Li<sub>2</sub>NbBiO<sub>6</sub> (space group R-3, No. 148) / GGA-PBEsol / orientationally averaged effective hole mass (harmonic average): 2.014 m0 / G<sub>VRH</sub>: 77.53 GPa / Young's modulus (Voigt–Reuss–Hill average): 193.4 GPa / elastic constant C<sub>11</sub>: 228.1 GPa / elastic constant C<sub>12</sub>: 56.10 GPa
MgSn5O6 (space group Cm) / MACE-MPA-0 (machine-learned potential) (remark: doubtful: it includes the strain energy of another functional's geometry) / formation energy per atom: -1.6 eV/atom
(11-20) CrMo<sub>3</sub>C<sub>2</sub>N<sub>2</sub> surface (space group P-6m2, No. 187), t<sub>film</sub> = 4.2 Å / SevenNet-l3i5 (machine-learned potential) / surface energy per unit area: 2.3 J/m2
(10-10) SnC surface (space group P6<sub>3</sub>mc, No. 186), 12.3 Å film with H-terminated surfaces / GGA-PBE / ionization potential (IP): 4.5 eV
PtCoO<sub>2</sub> (space group R-3m, No. 166) / MACE-MPA-0 (machine-learned potential) / volume per atom: 11 A^3/atom
Li<sub>12</sub>Cl<sub>9</sub>I<sub>2</sub>Br (space group C2/m, No. 12) / GGA-PBE / mass density: 2.668 g/cm^3 / mean nearest-neighbour distance: 2.616 Å / unit-cell edge length a: 6.566 Å / b-axis length: 11.37 Å / lattice parameter c: 12.46 Å / β (conventional cell): 100.1 deg
Mo<sub>3</sub>CrN<sub>4</sub> (space group P-3m1, No. 164) / BLYP / near-Fermi-level density of states (DOS, window half-width ≈ 0.4 eV): 0.502 states/eV per atom
Cs<sub>3</sub>K<sub>3</sub>ZnSe<sub>4</sub> (space group P6<sub>3</sub>mc, No. 186) / GGA-PBEsol (remark: doubtful: it includes the strain energy of another functional's geometry) / enthalpy of mixing ΔH<sub>mix</sub> from the P63mc end members K<sub>6</sub>ZnSe<sub>4</sub> and Cs<sub>6</sub>ZnSe<sub>4</sub>: 18.41 meV atom⁻¹
In2GaAlSb3As (space group Amm2) / PBE+D3(BJ) (remark: doubtful: so small a gap may close between the k-points) / theoretical band gap: 0.0 eV
AlCu (space group P-6m2, No. 187) / vdW-DF-cx / near-Fermi-level density of states (DOS, window half-width ≈ 0.2 eV): 0.229 states/eV per atom / avg. Fermi velocity v<sub>F</sub>: 8.588 10⁵ m/s
(11-20) TaGe<sub>2</sub>Sb surface (space group R3m, No. 160), t<sub>film</sub> = 7.3 Å / GGA-PBE (remark: doubtful: it includes the strain energy of another functional's geometry) / surface energy per unit area: 0.5 J/m2
(100) LaSbTe surface (space group P4/nmm, No. 129), t<sub>film</sub> = 4.4 Å / GGA-PBEsol (remark: doubtful: the gap is so narrow that the bands may be crossed or inverted) / theoretical E<sub>g</sub> (direct): 0.208 eV
wurtzite MgO, neutral Mg-site vacancy, 36-atom host supercell / GGA-PBE / average outward movement of the atoms coordinating the defect site: 0.248 Å / largest atomic shift in the host crystal: 0.316 Å
(100) Ca<sub>2</sub>SnO<sub>4</sub> surface (space group Pbam, No. 55), t<sub>film</sub> = 8.6 Å / r2SCAN meta-GGA / ionization potential (IP): 5.9 eV
ordered InTe<sub>0.5</sub>S<sub>0.5</sub> (space group Pmn2<sub>1</sub>, No. 31) / LAK (remark: doubtful: the k-points may have missed a band edge, or a crossing of bands) / theoretical band gap: 0.9 eV
(100) Ni<sub>2</sub>MnGa surface (space group I4/mmm, No. 139), t<sub>film</sub> = 7.5 Å / r2SCAN meta-GGA (remark: doubtful: it includes the strain energy of another functional's geometry) / surface energy per unit area: 1.9 J/m2
monoclinic TaS3 (space group P21/m) / optB88-vdW / near-Fermi-level density of states (DOS, window half-width ≈ 0.4 eV): 0.123 states/eV per atom
TaS2 (space group R-3m), sheet, 4 layers / MS2 (remark: doubtful: the differences between the cells may be largely numerical noise or rounding) / near-Fermi-level density of states (DOS, window half-width ≈ 0.2 eV): 0.465 states/eV per atom
Ca<sub>3</sub>Hg<sub>2</sub> (space group P4/mbm, No. 127) / GGA-PBE / theoretical band gap: 0.0 eV
(010) Zr<sub>2</sub>PtNi surface (space group P2<sub>1</sub>/m, No. 11), t<sub>film</sub> = 8.4 Å / GGA-PBE / electron work function: 3.9 eV
rutile (TiO<sub>2</sub>), neutral Ti-site vacancy, 24-atom host supercell / GGA-PBEsol (remark: doubtful: the moment doesn't fit the electron count, so bands are partly filled on this k-mesh) / net spin magnetic moment per cell: 1.505 μB / highest spin magnetic moment among all atomic sites: 0.277 μB
(100) CoAuSi<sub>2</sub> surface (space group Pmn2<sub>1</sub>, No. 31), t<sub>film</sub> = 5.3 Å / GGA-PBE / electron work function: 4.6 eV
(11-20) Li<sub>2</sub>ZnSi<sub>3</sub> surface (space group P3m1, No. 156), t<sub>film</sub> = 8.1 Å / PET-OMat-S (machine-learned potential) / surface energy per unit area: 0.8 J/m2
RbSn<sub>3</sub>, (0001) film, ca. 8 Å thick / GGA-PBE / near-Fermi-level density of states (DOS, window half-width ≈ 0.2 eV): 0.408 states/eV per atom
hexagonal FeSe (space group P63/mmc), (10-10) surface, 13.3 Å film / GGA-PBE / electron work function: 5.1 eV [observed: FeSe (P4/nmm): work function 5.05 eV (on the (001) face, by laser photoemission, on a cleaved crystal)]
CoAg2Al3 (space group P3m1) / DFT-LDA / near-Fermi-level density of states (DOS, window half-width ≈ 0.4 eV): 0.492 states/eV per atom / spin polarization near E<sub>F</sub>: -13.17 % / highest spin magnetic moment among all atomic sites: 0.433 μB
SnGeSi (space group P-3m1, No. 164) / GGA-PBEsol (remark: doubtful) / near-Fermi-level density of states (DOS, window half-width ≈ 0.4 eV): 0.092 states/eV per atom
Na<sub>5</sub>AuO<sub>2</sub>S (space group P4/mmm, No. 123) / GGA-PBE / theoretical max. energy gap near E<sub>F</sub>: 1.986 eV / theoretical energy separation between the highest filled and lowest empty states: 1.986 eV
(100) Cu2Sb-type MnAlGe surface (space group P4/nmm, No. 129), t<sub>film</sub> = 9.6 Å / GGA-PBE / magnetic moment: 0.7 μB per atom
ordered InP<sub>0.5</sub>As<sub>0.5</sub> (space group R3m, No. 160) / PBE+D4 / theoretical band gap: 0.0 eV
Cs2RbSn3I9 (space group P-3m1) / r2SCAN meta-GGA / orientationally averaged effective hole mass (harmonic average): 0.041 m0
ordered HgSe<sub>0.5</sub>S<sub>0.5</sub> (space group P-4m2, No. 115) / r2SCAN meta-GGA / highest zone-center phonon frequency of the computed cell: 250.3 1/cm / enthalpy of mixing ΔH<sub>mix</sub> from the F-43m end members HgS and HgSe: 4.843 meV atom⁻¹